Calculated properties

At the PBE+D3(BJ) level, MgSnO2 (P4mm) shows a volume per atom of 17.1 Å3/atom. At the vdW-DF-C09 level, TiO2-II (uniaxially strained by -0.5% along [001]) (remark: without LO-TO splitting) shows a highest-frequency Γ mode without LO–TO splitting of 817 cm-1. Experiment gives unstrained TiO2 (rutile, P42/mnm) a highest zone-centre phonon of 826 cm⁻¹ (single crystal, B2g mode). At the PBE+D3(BJ) level, W2MoS5Se (Cm) (uniaxially strained by -2% along [010]) (remark: doubtful) shows an electron effective mass of 0.53 m_e. At the GGA-PBE level, theta-Al2O3 (+1% biaxial strain parallel to (001)) shows a volume per atom of 9.8 Å3/atom. In experiments on unstrained Al2O3 (C2/m), the volume is 9.37 Å³/atom (diffraction). According to GGA-PBEsol, WMoCSi (P3m1) (-2% biaxial strain in the (0001) plane) has a unit cell dimension a of 2.902 Å, a lattice constant c of 6.606 Å, a calculated density of 11.02 g/cm^3, a mean nearest-neighbour distance of 2.264 Å, a shortest Mo–neighbor distance in the first coordination shell of 2.187 Å and a maximum distance from Mo to its first-shell neighbors of 2.187 Å. At the GGA-PBEsol level, ordered Ga0.5Al0.5N (P3m1) shows an elastic stiffness constant C33 of 382.9 GPa, an elastic stiffness constant C44 of 97.50 GPa, an isotropic Poisson ratio (VRH) of 0.259, an empirical-model Hv of 17.05 GPa, a longitudinal wave speed c_L in a polycrystal of 8.551 km s⁻¹ and an isotropic aggregate V_S of 4.880 km s⁻¹. At the PET-OMAD-S+D3(BJ) (machine-learned potential) level, CsLuS2 (P6_3/mmc) (-3% biaxial strain parallel to (0001)) shows a volume per atom of 24.4 Å3/atom. According to GFN1-xTB (tight binding), Zr2CuSe4 (Fd-3m) has a compression modulus of 70 GPa.